DFT results

DFT-PBE run on VNi5Cd2C2 [P4/mbm] finished: V/N = 12 A^3/atom
MACE-MPA-0 (machine-learned potential) run on Na2LaLuS4 [C2/m] finished: V/N = 24 A^3/atom
WC run on Ag2CuIn3Sn2 [Pm] finished: D(E) averaged from about 0.2 eV below to about 0.2 eV above E_F = 0.379 states/eV per atom
DFT-PBEsol run on CoAuSn8 [C222], uniaxially strained by -3% along [100] finished: D(E) averaged from about 0.2 eV below to about 0.2 eV above E_F = 0.405 states/eV per atom, energy difference ΔE with respect to the unstrained lattice = 7.044 meV/atom, axial stress under uniaxial loading (tensile positive) = -3.263 GPa
DFT-PBE run on RuCo3Si4 [R3] finished: total magnetic moment per atom = 0.1 μ_B/atom
DFT (LDA) run on HfTaFe4 [P63mc] (remark: doubtful: it includes the strain energy of another functional's geometry) finished: formation enthalpy = -0.3 eV/atom
DFT-PBE run on Sc2BSi2 [I4/mmm] (remark: without LO-TO splitting) finished: highest Γ-point phonon frequency = 916 1/cm
DFT-PBEsol run on rock-salt RbI [Fm-3m], at 4.5 GPa finished: V/N = 39 A^3/atom [lab value: RbI (Fm-3m) at ambient pressure: volume 49.21 Å³/atom (diffraction)]